| formula | space group | system | method | remark | cell volume per atom [Å3/atom] | experiment |
|---|---|---|---|---|---|---|
| BaLaBiCl8 | C2 | -1% uniaxial strain along [010] | GGA-PBEsol | - | 25.6 | - |
| Co4 Mn1 Ni3 | P-4m2, #115 | (100) biaxial strain, ε = +0.8% | PET-OMat-S (machine-learned potential) | - | 11.1 | - |
| ilmenite-type manganese metastannate | - | - | SevenNet-l3i5 (machine-learned potential) | not the ground state | 12.6 | volume 12.02 Å³/atom (diffraction) |
| N3 Nb2 Zr1 | Immm, #71 | (100) biaxial strain, ε = +2.4% | BLYP | - | 12.2 | - |
| HfZrO4 | P-4m2 | -1% uniaxial strain along [001] | LDA | - | 10.6 | - |
| S2 Sn1 Zn1 | R-3m, #166 | - | PET-OMat-S (machine-learned potential) | - | 20.6 | - |
| TiNbN2 | P4/mmm | +0.75% biaxial strain in the (001) plane | GGA-PBEsol | - | 10.2 | - |
| Ag1 Nb1 S3 | R3c, #161 | - | GGA-PBEsol | - | 19.6 | - |
| C15 Be₂Cu | - | under 9 GPa pressure | r²SCAN | - | 8.4 | - |
| ordered In₀.₅Ga₀.₅Sb | P3m1, #156 | - | RPBE+D3 | - | 32.8 | - |
| β-NiMn | - | - | PET-OMat-S (machine-learned potential) | - | 12.4 | volume 13.23 Å³/atom (diffraction) |
| ordered InP₀.₆As₀.₄ | I-4m2, #119 | - | GFN1-xTB (tight binding) | - | 27.1 | - |
| As2 Cu1 Ga1 Rb1 | P-4m2, #115 | under 2 GPa pressure | LDA | - | 24.0 | - |
| MnFeCo2Ni4 | Pmm2 | +2.25% biaxial strain in the (001) plane | MEAM (force field) | - | 11.5 | - |
| Ba2RuNbO6 | P4/mmm | +3% biaxial strain in the (001) plane | SevenNet-l3i5 (machine-learned potential) | - | 14.5 | - |
| N2 S1 Se1 Zr1 | I-4m2, #119 | - | PET-MAD-S 1.6 (machine-learned potential) | - | 15.9 | - |